Simulation summary

Formula, Symmetry, System, Theory, Remark, Result, experimental value
CdMg₂O₃, "Pmmm, orthorhombic", -, PET-OMAD-S (machine-learned potential), -, "average κL at 300 K 4.470 W/(m·K); isotopically pure lattice thermal conductivity κ_pure at 300 K, averaged over x, y and z 4.514 W/(m·K)", -
Hg₄MgSe₄Te, "I-4m2, tetragonal", +1.2% isotropic strain within the (001) plane, r2SCAN, -, softest optical mode frequency at q = 0 (negative if unstable) 11.86 cm^-1, -
Mg₃AsBr₃, "Pm, monoclinic", -, PBEsol, -, static dielectric constant 6.7, -
Nb3V, Cmcm, -, MACE-MPA-0 (machine-learned potential), -, mean atomic volume 17.1 Å³/atom, -
V3Fe5, R32, on the lattice of Mn3Fe5, PET-OMat-S (machine-learned potential), -, softest optical mode frequency at q = 0 (negative if unstable) 148.4 cm^-1, -
Ba₂C, "P4/nmm, tetragonal", -, HSE06, -, calculated energy band gap 0.00 eV, -
GaCu₂Ti, "Fm-3m, cubic", with the lattice vectors of TiCu₂Al, LDA, -, density of states within about 0.2 eV of the Fermi energy 0.397 states/eV per atom; average band velocity magnitude at EF 5.177 10⁵ m/s, -
AgBi3O6, P2/m, -, LDA, without LO-TO splitting, highest-frequency Γ mode without LO–TO splitting 589 cm^-1, -
CdHg3Zn2Se6, Cm, -, HSE06, -, formation energy per atom -0.55 eV atom⁻¹, -
Bi₂In₃, "P-3m1, trigonal", with the lattice vectors of In₃Sb₂, HSE06, -, density of states within about 0.2 eV of the Fermi energy 0.328 states/eV per atom, -
BiSbO₄ (bismuth antimonate), "I4₁/a, tetragonal", -, PBEsol, without LO-TO splitting, highest-frequency Γ mode without LO–TO splitting 679 cm^-1, "BiSbO4 (C2/c): highest zone-centre phonon = 783 cm⁻¹ (powder, Raman)"
NiHfSi₂, "P4/nmm, tetragonal", -, PET-OMat-S (machine-learned potential), without LO-TO splitting, highest-frequency Γ mode without LO–TO splitting 378 cm^-1, -
MgBa₂, "I4/mmm, tetragonal", -, PBEsol, without LO-TO splitting, highest-frequency Γ mode without LO–TO splitting 161 cm^-1, -
HfNH, "F-43m, cubic", -, PET-OMAD-S (machine-learned potential), -, vL (polycrystal) 5.714 km s⁻¹; transverse wave speed cT in a polycrystalline solid 3.337 km s⁻¹; elastic-constant Debye temperature TD 513.0 K, -
RuNb, "P4/nmm, tetragonal", -, HSE06, -, mean atomic volume 15.8 Å³/atom, RuNb (P4/mmm): volume = 15.21 Å³/atom (diffraction)
GeSi₃, "P2/m, monoclinic", -1% isotropic strain within the (010) plane, r2SCAN, without LO-TO splitting, highest-frequency Γ mode without LO–TO splitting 513 cm^-1, "Si0.75Ge0.25 (diamond-type random alloy, Fd-3m): highest zone-centre phonon = 502 cm⁻¹ (film, 300 K, Raman scattering)"